Simulation summary

wolframite-type indium tantalate, (001) biaxial strain, ε = -1% by vdW-DF3-opt1 → calculated VBM–CBM gap 3.68 eV
CaTl2I4 (C2/m), -3.6% uniaxial strain along [010], other dimensions held by GW (G0W0 from r2SCAN) → calculated VBM–CBM gap 3.74 eV
hexagonal tin zinc oxide (SnZnO2) (P6_3mc) by r2SCAN+rVV10 → calculated VBM–CBM gap 0.72 eV
monoclinic ordered Zr0.25Ti0.75Si (Cm), +2% uniaxial deformation along [100] by r²SCAN → calculated VBM–CBM gap 0.00 eV
Ba2Zn2OSe2F2 (I4/mmm) by GGA-PBEsol → calculated VBM–CBM gap 1.53 eV
BaAu2Ni (R-3m) by HSE12s+SOC → calculated VBM–CBM gap 0.00 eV
HfVI6 (P-31m) by LDA (remark: not the ground state) → calculated VBM–CBM gap 0.00 eV
CuGaSeTe (Cc) by HISS → calculated VBM–CBM gap 1.85 eV [experiment: CuGaSeTe (I-42d): band gap = 1.4 eV (film, optical transmittance and reflectance)]
monoclinic Ag2GeMgSeTe3 (Cm) by B3PW91 → calculated VBM–CBM gap 1.09 eV
tetragonal scandium oxybromide (P4/nmm) by evGW0@PBEsol → calculated VBM–CBM gap 6.53 eV
hexagonal C2SiTi (P6_3mc) by PBEsol+DMFT → calculated VBM–CBM gap 1.06 eV
rhombohedral CdMg2S2Se (R3m), at 4 GPa by evGW0@r2SCAN → calculated VBM–CBM gap 3.30 eV
tetragonal BaMgAl intermetallic (I4/mmm), -1% uniaxial deformation along [110] by HSEsol → calculated VBM–CBM gap 0.00 eV
rhombohedral B2PSb (R3m) by HSE06 → calculated VBM–CBM gap 0.90 eV
rutile SnO2 (P42/mnm) by HSE06 → calculated VBM–CBM gap 2.79 eV [experiment: band gap = 3.6 eV (0 K)]
CdHg2Te3 (I-4m2) by HISS → calculated VBM–CBM gap 0.67 eV